## Na2ThN2 (P-3, no. 147), at 6 GPa
PET-OMat-S (machine-learned potential) results
cell volume per atom: 15 A^3/atom

## VW3 (Cmmm, no. 65), +1% biaxial strain in the (001) plane
GGA-PBE results
cell volume per atom: 16 A^3/atom

## Au3Cu3Bi2 (Amm2, no. 38)
r²SCAN results
cell volume per atom: 19 A^3/atom

## ReSnS2Se2 (P3m1, no. 156), at 1.5 GPa
LDA results
cell volume per atom: 20 A^3/atom

## ZrAg2 (I4/mmm, no. 139)
GGA-PBE results
cell volume per atom: 19 A^3/atom

## Sr2TiRuO6 (I4/m, no. 87), +1.6% biaxial strain in the (001) plane
GGA-PBEsol results
cell volume per atom: 12 A^3/atom

## HfMoFe2Sb2 (R3m)
PET-OMAD-S (machine-learned potential) results
cell volume per atom: 17 A^3/atom

## hexagonal La2O3 (P-3m1), -3% biaxial strain in the (0001) plane
GGA-PBEsol results
cell volume per atom: 16 A^3/atom
expt.: unstrained La2O3 (Ia-3): volume 18.62 Å³/atom (diffraction)

## Mn2Fe2PdNi3 (P4mm, no. 99), -1.5% uniaxial strain along [001]
PET-OMat-S (machine-learned potential) results
cell volume per atom: 12 A^3/atom

## In2GaAlN4 (P3m1, no. 156)
GGA-PBEsol results
cell volume per atom: 13 A^3/atom

## GeBi4Te7 (P-3m1, no. 164)
LDA results
cell volume per atom: 32 A^3/atom

## Ba2TiSnO6 (P4/mmm, no. 123), -3% biaxial strain in the (110) plane
PET-OMat-S (machine-learned potential) results
cell volume per atom: 13 A^3/atom

## orthorhombic SiS2 (Ibam, no. 72), -1.5% uniaxial strain along [010]
PBE+D3(BJ) results
cell volume per atom: 24 A^3/atom
expt.: unstrained SiS2 (Ibam): volume 24.96 Å³/atom (diffraction)

## CsCl-type RuSi (Pm-3m)
LDA results
cell volume per atom: 12 A^3/atom

## hcp Cd (P63/mmc, no. 194), +2% biaxial strain in the (0001) plane
MACE-MPA-0 (machine-learned potential) results
cell volume per atom: 23 A^3/atom
expt.: unstrained Cd (P63/mmc): volume 21.59 Å³/atom (diffraction)

## MoNbCN (P4/mmm, no. 123)
GGA-PBEsol results
cell volume per atom: 10 A^3/atom

## AlN (F-43m, no. 216), +2% biaxial strain in the (111) plane
PW91 results
cell volume per atom: 11 A^3/atom
expt.: unstrained AlN (P63mc): volume 10.43 Å³/atom (diffraction)

## CoNiGeSi (Pm, no. 6)
GGA-PBEsol results
cell volume per atom: 12 A^3/atom

## Tl2Ga2S3Se (P3m1, no. 156)
PBE+D3(BJ) results
cell volume per atom: 25 A^3/atom

## MgZnSe2 (P63mc, no. 186)
PBE+D3 results
cell volume per atom: 24 A^3/atom

## Cr4AlSnC2 (P-6m2), +1.2% biaxial strain in the (0001) plane
GGA-PBEsol results
cell volume per atom: 12 A^3/atom

## Co3NiSi8 (R-3m, no. 166), -1% uniaxial strain along [11-20]
GFN1-xTB (tight binding) results
cell volume per atom: 14 A^3/atom

## Sn2Si4C5Ge (Pm, no. 6), +0.5% uniaxial strain along [100]
PET-OMat-S (machine-learned potential) results
cell volume per atom: 14 A^3/atom

## CsSbP2O8 (P-3, no. 147)
GGA-PBEsol results
cell volume per atom: 16 A^3/atom
expt.: volume 15.50 Å³/atom (293 K, diffraction)

## ScIn3Al2N6 (P3m1, no. 156), +1.5% uniaxial strain along [0001]
PET-OMAD-S (machine-learned potential) results
cell volume per atom: 14 A^3/atom

## rock-salt ZrN (Fm-3m, no. 225)
r²SCAN results
cell volume per atom: 12 A^3/atom
expt.: volume 11.99 Å³/atom (diffraction)

## HfZr4N5 (R-3m, no. 166), -1.5% uniaxial strain along [0001]
GGA-PBE results
cell volume per atom: 12 A^3/atom

## K2AgTiF6 (Fm-3m, no. 225)
GGA-PBE results
remark: doubtful: the cells may be in different spin or electronic states, so their differences needn't come from the stated change
cell volume per atom: 17 A^3/atom

## L12 Pt3Al, +1.5% uniaxial strain along [110]
GGA-PBEsol results
cell volume per atom: 15 A^3/atom

## Pt2Ge (P63/mmc, no. 194), at 20 GPa
MACE-MPA-0 (machine-learned potential) results
cell volume per atom: 14 A^3/atom

## BaCaSn2O6 (P4/mmm)
rigid-ion Morse (force field) results
cell volume per atom: 13 A^3/atom

## hexagonal Ta2N (P-31m, no. 162), +2.4% uniaxial strain along [0001]
PET-OMat-S (machine-learned potential) results
cell volume per atom: 14 A^3/atom